First-principles data

Zn2SiO4 (R-3)
functional: r2SCANh
calculated band gap: 4.48 eV
expt.: band gap = 5.4 eV (willemite)

hexagonal CsRb3 (P63/mmc, #194)
functional: DFT (r2SCAN)
remark: the magnetic order is undecided
net moment: 0.13 μB/atom

orthorhombic beryllium fluoride (BeF2) (Cmcm, #63)
functional: r2SCAN+rVV10
density: 1.45 g/cm³
energy above competing phases: 35 meV/atom
cohesive energy: 5.38 eV/atom
expt.: BeF2 (amorphous): density = 1.986 g/cm³ (298 K); BeF2 (phase not stated): cohesive energy = 1502 kJ/mol (atomization energy of the solid, per formula unit)

tetragonal Co8Ge (I4/mmm, #139), face: (1 1 0)
functional: RPBE
remark: on (110)
potential of zero charge in RPBE: -0.45 V
double layer's capacitance in RPBE: 19.6 μF/cm²

NiRh3Al5O (P-4m2), (001) surface, no spin
functional: DFT (r2SCAN)
surface energy: 0.65 J/m2

monoclinic AlTi3O8 (P2/m, #10)
functional: r2SCAN+U
shear modulus: 116 GPa
Young's modulus: 297 GPa

tetragonal Ba4Sb2O (P4/nmm, #129)
functional: DFT (r2SCAN)
energy of formation: -1.79 eV/atom

tetragonal CuMgBeInTe4 (110) surface (I-4, #82)
functional: r2SCAN+rVV10
semilocal ionisation energy: 5.16 eV
semilocal electron affinity: 3.83 eV

orthorhombic Co4GeB (001) surface (Pnma, #62), spin-unpolarized
functional: DFT (r2SCAN)
work function: 4.73 eV

inverse perovskite Sr3SnO
functional: hybrid DFT (HSE06)
calculated least direct gap: 0.16 eV
calculated band gap with spin-orbit coupling: 0.00 eV

hexagonal Hf4AsN4Te (P-6m2, #187)
functional: DFT (r2SCAN)
density: 10.27 g/cm³
cohesive energy: 6.56 eV/atom
states at Fermi level: 0.16 per eV per atom

Ca3V17O20 (R-3m)
functional: r2SCAN+U
energy of formation: -2.29 eV/atom

monoclinic MgNiIr5CdB2 (100) surface (P2/m, #10)
functional: PET-MAD, on structures that it relaxed and DFT didn't
remark: on the NiIr2 side of (100), O next to Ni, H to Ir
barrier to splitting adsorbed H2O by a learned potential, which relaxed the structures: 0.66 eV
transition-state energy for splitting H2O by a learned potential, which relaxed the structures: -0.24 eV

BaTa2O6 (P-31m)
functional: hybrid DFT (HSE06)
calculated least direct gap: 6.13 eV
calculated band gap with spin-orbit coupling: 5.92 eV
expt.: BaTa2O6 (orthorhombic): band gap = 4.1 eV; BaTa2O6 (tetragonal, P4/mbm): band gap = 3.8 eV

tetragonal Mg32Pt17 (P-4m2, #115)
functional: DFT (r2SCAN)
net moment: 0.00 μB/atom

monoclinic WMoS4 (Pm, #6)
functional: hybrid DFT (HSE06)
calculated least direct gap: 2.12 eV
expt.: WMoS4 (alloy, P63/mmc): smallest direct gap = 1.85 eV (photoluminescence)

orthorhombic perovskite scandium aluminate
functional: DFT (r2SCAN)
remark: without LO-TO splitting
top optical phonon: 728 cm-1

hexagonal Ir2(SeO3)3 (P63/m, #176)
functional: DFT (r2SCAN)
volume: 17.7 Å³/atom

CrSi2-type tantalum digermanide
functional: DFT-PBEsol
bulk modulus: 166 GPa

Mg15BeO16 (Cm), (111) surface
functional: DFT (r2SCAN)
surface energy: 1.07 J/m2

La5RuGe3 (P63/mcm)
functional: DFT (r2SCAN)
energy of formation: -0.67 eV/atom

tetragonal copper selenophosphate (Cu3PSe4) (I-42m, #121), (211) slab
functional: r2SCAN+rVV10
remark: may be polar
surface energy: 0.51 J/m2

monoclinic NiGeP (P21/c, #14)
functional: DFT (r2SCAN)
mean surface energy of the equilibrium shape: 1.11 J/m²
share of the equilibrium shape on its main form of face: 24 %
flatness of the equilibrium shape: 1.26
elongation of the equilibrium shape: 1.1
sphericity of the equilibrium shape: 0.91
formation energy of a 5 nm particle: -0.146 eV per atom

orthorhombic MgFe2O3 (Cmcm, #63)
functional: r2SCAN+U
largest atomic moment: 3.32 μB
magnetisation: 0.00 T
lead of parallel spins over the best other order: -65 meV per magnetic atom

monoclinic Al3SbTe3 (Pc, #7)
functional: r2SCAN+rVV10
net moment: 0.00 μB/atom

rhombohedral Zr7C6 (R-3m, #166), single copper impurity atom
functional: DFT (r2SCAN)
change of volume by one atom of Cu: 6.2 Å³

rhombohedral Cs2Ba3Ag18 (R-3m, #166)
functional: r2SCAN+rVV10
bulk modulus: 27 GPa

cubic Ge15P8Te4 (Pm-3n, #223)
functional: DFT-PBEsol
volume: 20.4 Å³/atom

hexagonal nickel (Ni) (P63/mmc, #194)
functional: DFT (r2SCAN)
volume: 10.6 Å³/atom
expt.: Ni (Fm-3m): volume = 10.94 Å³/atom (293 K, diffraction)

orthorhombic cesium metavanadate (CsVO3) (Pbcm, #57)
functional: r2SCAN+rVV10
bulk modulus: 30 GPa
expt.: bulk modulus = 62.9 GPa (single crystal, isothermal, linear P-V fit, single-crystal XRD)

trigonal SrMg2F6 (P-31m, #162)
functional: DFT (r2SCAN)
bulk modulus: 74 GPa

tetragonal RuTaO4 (110) surface (I41md, #109)
functional: DFT (r2SCAN)
work function: 6.28 eV